DFT results

formula	symmetry	system	method	remark	result	measured
In3Al3NP5	P3m1	+1.5% uniaxial strain along [1-100]	r²SCAN	without LO-TO splitting	maximum zone-center phonon frequency (no LO-TO splitting) 522 1/cm	-
S2Se3TeZn6	P1	uniaxial strain ∥ [001]: -0.75%	r²SCAN	-	lattice parameter along the a axis 6.923 angstrom; lattice constant b 6.920 angstrom; c-axis length 6.865 angstrom; mass density 5.064 g/cm³; mean NN distance 2.390 angstrom; smallest first-neighbour distance of tellurium 2.592 angstrom	-
Fr2MoCuI6	Fm-3m	at 0.5 GPa	PBEsol+SOC	not the ground state	magnetization M 0.30 μB per atom	-
CsAgPo	P4/nmm	+3% biaxial strain in the (001) plane	GGA-PBEsol	-	energy relative to the unstrained structure 5.903 meV per atom; ⟨σ_∥⟩ (tension positive) 0.869 GPa	-
Al2As3Ga2P	Cmm2	-	HSE	-	calculated bandgap 2.01 eV	-
Cu3Au-type InPt3	-	biaxially strained by +0.8% in the (111) plane	r²SCAN	-	volume per atom 16.3 A^3/atom	unstrained InPt3 (Pm-3m): volume = 15.86 Å³/atom (diffraction)
LiNa3Te2	P-4m2	-	GGA-PBEsol	-	volume per atom 29.6 A^3/atom	-
BiF6Y	Fm-3m	-	r2SCAN+D3(BJ)-ATM	-	calculated minimum vertical band gap 6.041 eV	-
InNb6V	Pm-3	-	SOGGA11	-	density of electronic states g(E) within roughly 0.2 eV on either side of the Fermi level 1.118 states/eV per atom	-
NiOZr3	Cmcm	biaxially strained by +1.5% in the (010) plane	HSE	-	density of electronic states g(E) within roughly 0.2 eV on either side of the Fermi level 0.467 states/eV per atom; energy relative to the unstrained structure 6.921 meV per atom; ⟨σ_∥⟩ (tension positive) 4.487 GPa	-
CoCuCrS4	P222	-	HSE	doubtful	maximum site-projected spin moment 2.271 Bohr magnetons	-
AlZr2	I4/mcm	-	AM05	-	volume per atom 20.4 A^3/atom	-
cubic CaSiO3 perovskite	Pm-3m	-	GGA-PBEsol	-	volume per atom 9.1 A^3/atom	CaSiO3 (P-1): volume = 12.56 Å³/atom (diffraction)
BeZnTe2	P3m1	-0.75% biaxial strain in the (0001) plane	GGA-PBEsol	without LO-TO splitting	maximum zone-center phonon frequency (no LO-TO splitting) 466 1/cm	-
InGa3As3N	Pm	+2.4% uniaxial strain along [001]	GGA-PBEsol	-	energy relative to the unstrained structure 4.205 meV per atom; uniaxial stress (+ tensile, − compressive) 2.741 GPa	-
FeNNi2Pt	P4/mmm	-	HSE	not the ground state	calculated bandgap 0.00 eV	-
CoGa5LaNi	Imm2	-	SevenNet-l3i5 (machine-learned potential)	-	bulk modulus K 92 GPa	-
L21 Pd2SnY	-	-	r²SCAN	-	mass density 9.075 g/cm³; mean NN distance 2.923 angstrom; lattice parameter along the a axis 6.752 angstrom; ⟨d⟩ from the Y site to its 8 NNs 2.923 angstrom	a = 6.716 Å (polycrystal, powder X-ray diffraction)
MgSe5Zn4	R3m	-	GGA-PBEsol	-	effective mass of electrons 0.11 m_e	-
NiAs-type magnesium selenide	-	-	r²SCAN	-	lattice parameter along the a axis 3.846 angstrom; c-axis length 6.416 angstrom; mass density 4.173 g/cm³; mean NN distance 2.739 angstrom; average nearest-neighbor distance around Se (CN = 6) 2.739 angstrom	MgSe (rock salt, Fm-3m): density = 4.21 g/cm³
HfP2Sc	P4/mmm	-	BEEF-vdW	without LO-TO splitting	maximum zone-center phonon frequency (no LO-TO splitting) 350 1/cm	-
HfZr3Ge2N2	P3m1	on the lattice of HfZr3Sn2N2	GGA-PBEsol	-	phonon-induced electrical resistivity parallel to the basal plane at 300 K 20.47 μΩ·cm; phonon contribution to the c-axis resistivity at 300 K 59.88 μΩ·cm; electron-phonon coupling strength λ 0.642; electronic mean free path at T = 300 K 4.889 nm	-
Hf2V2W3	R-3m	-	HSE	-	density of electronic states g(E) within roughly 0.2 eV on either side of the Fermi level 0.694 states/eV per atom	-
YTi2AlC	P4/mmm	-	GGA-PBEsol	-	density of electronic states g(E) within roughly 0.4 eV on either side of the Fermi level 0.730 states/eV per atom; Hill shear modulus 87.37 GPa; E_VRH 212.7 GPa; maximum phonon frequency at Γ (simulation cell) 627.8 1/cm; Hill-averaged Poisson ratio 0.217; polycrystalline longitudinal sound velocity 7.402 km/s	-
Br2Cl4PtTl2	I4/mmm	-	PET-OMAD-S (machine-learned potential)	-	volume per atom 26.4 A^3/atom	-
C3MoTa2W	R3m	-	r²SCAN	-	mass density 13.66 g/cm³; mean NN distance 2.155 angstrom; lattice parameter along the a axis 3.078 angstrom; c-axis length 30.13 angstrom; ⟨d⟩ from the Mo site to its 6 NNs 2.188 angstrom	-
BiNb6Sb	Pm-3	-	LDA	-	density of electronic states g(E) within roughly 0.4 eV on either side of the Fermi level 0.706 states/eV per atom; Hill shear modulus 85.05 GPa; E_VRH 222.1 GPa; maximum phonon frequency at Γ (simulation cell) 236.0 1/cm; Hill-averaged Poisson ratio 0.306; polycrystalline longitudinal sound velocity 5.424 km/s	-
Br4Li2Pb	C2/m	-	PET-MAD-S 1.6 (machine-learned potential)	-	minimum optical phonon frequency ω_min at the Γ point (imaginary modes negative) 36.01 1/cm	-
LaPdGaZn	R3m	-	r²SCAN	-	electrical resistivity at 300 K 64.8 μΩ·cm	-
GaInSb2	C222	-	GGA-PBEsol	-	bulk modulus K 58 GPa	-
MoCuAl2	P4/mmm	-	HSE	-	second-order elastic constant C13 105.4 GPa; second-order elastic constant C33 268.0 GPa; second-order elastic constant C44 105.7 GPa; maximum site-projected spin moment 0.644 Bohr magnetons; Hill-averaged Poisson ratio 0.241; polycrystalline longitudinal sound velocity 6.750 km/s	-
Au2SrYZn2	P-3m1	-	GGA-PBEsol	-	E_f -0.62 eV atom⁻¹	-